Computed values

Task: estimate the r2SCAN+SOC result for the Ta(Zr) defect in LiZrPdAl [F-43m, cubic] (1-in-8 replacement).
Answer: theoretical largest spacing between adjacent energy levels near the Fermi level 0.917 eV and theoretical E_gap (HOMO-LUMO) 0.000 eV

Task: estimate the DD-RSH-CAM result for the Li(Si) defect (site 1 of 3) in 6H-silicon carbide [P63mc, hexagonal] (1-in-24 replacement) (remark: doubtful).
Answer: theoretical largest spacing between adjacent energy levels near the Fermi level 1.145 eV and total spin magnetic moment of the cell 1 Bohr magnetons
In the lab, undoped SiC (6H, P63mc) shows a band gap of 2.86 eV (300 K).

Q: What does HSE12s give for Pt substituting for Zn in ZnTe [F-43m] (1 in 16)?
A: The theoretical largest spacing between adjacent energy levels near the Fermi level is 1.197 eV.
In the lab, undoped ZnTe (zincblende, F-43m) shows a band gap of 2.3 eV.

Task: estimate the MS0 result for the As(S) defect in ordered InSe0.75S0.25 [P63mc, hexagonal] (1-in-6 replacement).
Answer: theoretical largest spacing between adjacent energy levels near the Fermi level 0.458 eV and theoretical E_gap (HOMO-LUMO) 0.000 eV

Task: estimate the LDA result for NaAg2SbBr6 [R3, rhombohedral].
Answer: theoretical largest spacing between adjacent energy levels near the Fermi level 2.037 eV and theoretical E_gap (HOMO-LUMO) 2.037 eV

Q: What does HSE06+D3(BJ) give for zirconium trisulfide [P21/m, monoclinic]?
A: The theoretical largest spacing between adjacent energy levels near the Fermi level is 1.964 eV and the theoretical E_gap (HOMO-LUMO) is 1.964 eV.
Experimentally, ZrS3 (P21/m) has a band gap of 2.0 eV (roughly, at an unstated temperature).

Task: estimate the HSE06+D3(BJ) result for the neutral V(Se) defect (site 5 of 5) in In8TeS2Se5 [P3m1, trigonal] (48-atom supercell).
Answer: theoretical largest spacing between adjacent energy levels near the Fermi level 0.897 eV and theoretical E_gap (HOMO-LUMO) 0.897 eV

Q: What does HSE06+D3(BJ) give for the neutral Vac(V) defect in vanadium(III) chloride [P-31m, trigonal] (24-atom supercell) (remark: doubtful)?
A: The theoretical largest spacing between adjacent energy levels near the Fermi level is 1.707 eV.
Experiment gives VCl3 (R-3) a band gap of 2.08 eV (film, 1 layer, 4.3 K, scanning tunnelling spectroscopy).

Task: estimate the DD-RSH-CAM result for Ca substituting for Na in NaH2I [P21/m] (25% Ca) (remark: doubtful: the run may have ended in a false, metastable or unconverged electronic or spin state).
Answer: theoretical largest spacing between adjacent energy levels near the Fermi level 4.255 eV, theoretical E_gap (HOMO-LUMO) 0.000 eV, total spin magnetic moment of the cell 0.500 Bohr magnetons and maximum atom-resolved spin moment 0.089 Bohr magnetons

Task: estimate the GW (G₀W₀@HSE06) result for SnSi4 [I-4m2].
Answer: theoretical largest spacing between adjacent energy levels near the Fermi level 0.537 eV and theoretical E_gap (HOMO-LUMO) 0.537 eV

Q: What does HSE06 give for the Al(In) defect in ordered In0.8Ga0.2P [I-4, tetragonal] (x_Al = 6.25%)?
A: The theoretical largest spacing between adjacent energy levels near the Fermi level is 1.700 eV and the theoretical E_gap (HOMO-LUMO) is 1.700 eV.
Measurements on undoped In0.8Ga0.2P (alloy, F-43m) find a band gap of 1.54 eV (single crystal, 300 K, direct, absorption).

Q: What does HSE06 give for the Sr(Y) defect (6-fold site) in X2-YSO [C2/c, monoclinic] (1-in-8 replacement)?
A: The theoretical largest spacing between adjacent energy levels near the Fermi level is 3.940 eV, the theoretical E_gap (HOMO-LUMO) is 2.572 eV, the total spin magnetic moment of the cell is 1 Bohr magnetons and the maximum atom-resolved spin moment is 0.494 Bohr magnetons.
In experiments on undoped Y2SiO5 (C2/c), the optical gap is 6.69 eV (8 K).

Q: What does HSE06 give for Pb substituting for In in Li2InAlSe4 [I-42m] (1 in 4) (remark: doubtful)?
A: The theoretical largest spacing between adjacent energy levels near the Fermi level is 0.371 eV, the total spin magnetic moment of the cell is 0.500 Bohr magnetons and the maximum atom-resolved spin moment is 0.067 Bohr magnetons.

Q: What does HSE06 give for gadolinium aluminate [Imma, orthorhombic]?
A: The theoretical largest spacing between adjacent energy levels near the Fermi level is 5.542 eV, the theoretical E_gap (HOMO-LUMO) is 5.542 eV and the maximum atom-resolved spin moment is 6.936 Bohr magnetons.
Measurements on GdAlO3 (Pnma) find an optical gap of 7.08 eV (host exciton energy) and an ordered moment of 6.1 μB (for Gd, below 0.83 of the Néel temperature, neutron diffraction).

Q: What does HSE06 give for MgMn2P2O8F2 [P1, triclinic]?
A: The theoretical largest spacing between adjacent energy levels near the Fermi level is 3.361 eV, the theoretical E_gap (HOMO-LUMO) is 3.361 eV and the maximum atom-resolved spin moment is 3.467 Bohr magnetons.

Q: What does HSE06 give for the Sb(P) defect (site 2 of 5) in beryllium diphosphide [C2/c, monoclinic] (x_Sb = 6.25%)?
A: The theoretical largest spacing between adjacent energy levels near the Fermi level is 1.391 eV and the theoretical E_gap (HOMO-LUMO) is 1.391 eV.

Task: estimate the PBEsol result for Sb substituting for Te (site 5 of 6) in Cd5ZnTe6 [Pm] (1 in 12).
Answer: theoretical largest spacing between adjacent energy levels near the Fermi level 0.569 eV and theoretical E_gap (HOMO-LUMO) 0.000 eV

Task: estimate the HSE06 result for the As(Se) defect (5-fold site) in manganese(II) selenide [Amm2, orthorhombic] (1-in-12 replacement).
Answer: theoretical largest spacing between adjacent energy levels near the Fermi level 1.296 eV, theoretical E_gap (HOMO-LUMO) 0.827 eV, total spin magnetic moment of the cell 1 Bohr magnetons and maximum atom-resolved spin moment 4.543 Bohr magnetons
As measured, undoped MnSe (NaCl type, Fm-3m) has a band gap of 2.5 eV.

Task: estimate the mBJ result for Pb substituting for Ge in chalcopyrite CdGeP2 [I-42d] (1 in 8).
Answer: theoretical largest spacing between adjacent energy levels near the Fermi level 1.415 eV and theoretical E_gap (HOMO-LUMO) 1.415 eV
In the lab, undoped CdGeP2 (chalcopyrite, I-42d) shows a band gap of 1.72 eV.

Q: What does HSE06 give for the Nb(Zr) defect in Cs2ZrSe3 [Cmcm, orthorhombic] (1-in-4 replacement)?
A: The theoretical largest spacing between adjacent energy levels near the Fermi level is 1.381 eV, the theoretical E_gap (HOMO-LUMO) is 1.381 eV, the total spin magnetic moment of the cell is 1 Bohr magnetons and the maximum atom-resolved spin moment is 0.672 Bohr magnetons.

Q: What does HSE06 give for the neutral V(Cd) defect (site 1 of 5) in Cd5Zn2Te7 [R3m, rhombohedral] (42-atom supercell)?
A: The theoretical largest spacing between adjacent energy levels near the Fermi level is 1.138 eV and the theoretical E_gap (HOMO-LUMO) is 0.000 eV.

Task: estimate the PBE0 result for InCuFe2Se4 [I-42m].
Answer: theoretical largest spacing between adjacent energy levels near the Fermi level 2.497 eV, theoretical E_gap (HOMO-LUMO) 2.497 eV and maximum atom-resolved spin moment 3.564 Bohr magnetons

Q: What does PBEsol+D3 give for La substituting for Mg (site 2 of 2) in Mg3Zn4O7 [Imm2] (1 in 6)?
A: The theoretical largest spacing between adjacent energy levels near the Fermi level is 1.676 eV and the theoretical E_gap (HOMO-LUMO) is 0.000 eV.

Task: estimate the r2SCAN result for the Te(S) defect (next to 2 Cu and 1 V) in RbCu2VS4 [Ama2, orthorhombic] (1-in-16 replacement).
Answer: theoretical largest spacing between adjacent energy levels near the Fermi level 1.201 eV and theoretical E_gap (HOMO-LUMO) 1.201 eV
Experiment gives undoped RbCu2VS4 (Ama2) a band gap of 1.45 eV (optical measurement).